Computed values

In$_2$Ga$_4$AlP$_7$ (Imm2) was studied in r²SCAN+D3(BJ)-ATM (remark: doubtful: it includes the strain energy of another functional's geometry), where its heat of formation equals -0.5 eV/atom. In$_2$Sc$_3$P$_3$N$_2$ (C2/m) was studied in HSE06 (remark: doubtful: it includes the strain energy of another functional's geometry), where its heat of formation equals -0.8 eV/atom. Within HSE06, V$_5$Au (Cmmm) is found to have a heat of formation of -0.1 eV/atom. Within PBEsol, L12 Ni3Sn (Pm-3m) is found to have a heat of formation of -0.2 eV/atom. Experimentally, Ni3Sn (MgCd3 type, P63/mmc) has a formation enthalpy of -24.6 kcal/mol, or -0.267 eV/atom (298 K). WPtRu (P4/nmm) was studied in LDA, where its heat of formation equals -0.1 eV/atom. Within PET-OMat-S (machine-learned potential), Mo$_2$RhPt (Pmmm) is found to have a heat of formation of -0.3 eV/atom. Within PBEsol, BaFe$_2$C$_2$ (I4/mmm) is found to have a heat of formation of -0.1 eV/atom. PbCd4SeTe4 (I4/mmm) was studied in SCAN (remark: doubtful: it includes the strain energy of another functional's geometry), where its heat of formation equals -0.4 eV/atom. Sr$_2$ZnCdO$_2$Te$_2$ (Cm) was studied in r²SCAN, where its heat of formation equals -1.7 eV/atom. Within r²SCAN, Nb$_4$Rh$_4$SbAs$_3$ (P$\bar{4}$3m) is found to have a heat of formation of -0.4 eV/atom. SrLiN (I4mm) was studied in r²SCAN, where its heat of formation equals -0.1 eV/atom. MgHf$_3$O$_4$ (Pm$\bar{3}$m) was studied in r²SCAN, where its heat of formation equals -2.1 eV/atom. Fr$_2$MoAgCl$_6$ (Fm$\bar{3}$m) was studied in r²SCAN, where its heat of formation equals -1.6 eV/atom. Ti$_2$Ru$_3$AgAl$_2$ (I$\bar{4}$m2) was studied in HSE06, where its heat of formation equals -0.7 eV/atom. Within r²SCAN, B$_7$N$_5$P$_2$ (I$\bar{4}$m2) is found to have a heat of formation of -0.7 eV/atom. Within optPBE-vdW, SrPt$_2$ZnCd (I$\bar{4}$m2) is found to have a heat of formation of -0.6 eV/atom. Within PBEsol, W2VMo (Fm-3m) is found to have a heat of formation of -0.1 eV/atom. Within r²SCAN, ScNbS$_4$ (P2/c) is found to have a heat of formation of -1.4 eV/atom. Within PBEsol, TaVCu$_6$Zn$_4$ (I4/mmm) is found to have a heat of formation of 0.0 eV/atom. PbZnTe2 (P-4m2) was studied in HSE06, where its heat of formation equals -0.4 eV/atom. CuInAl$_4$O$_8$ (F$\bar{4}$3m) was studied in PBEsol+D3(BJ) (remark: doubtful: it includes the strain energy of another functional's geometry), where its heat of formation equals -2.5 eV/atom. Within HSE06, Cu2InGaSe2S2 (Fmm2) is found to have a heat of formation of -0.6 eV/atom. Within vdW-DF-C09, lanthanum trialuminide (Pmmn) (remark: doubtful: it includes the strain energy of another functional's geometry) is found to have a heat of formation of -0.4 eV/atom. Measurements on LaAl3 (P63/mmc) find a formation enthalpy of -176 kJ/mol (powder, direct calorimetry). Within r²SCAN+rVV10, triclinic Tl2SeSO5 (P1) is found to have a heat of formation of -1.0 eV/atom.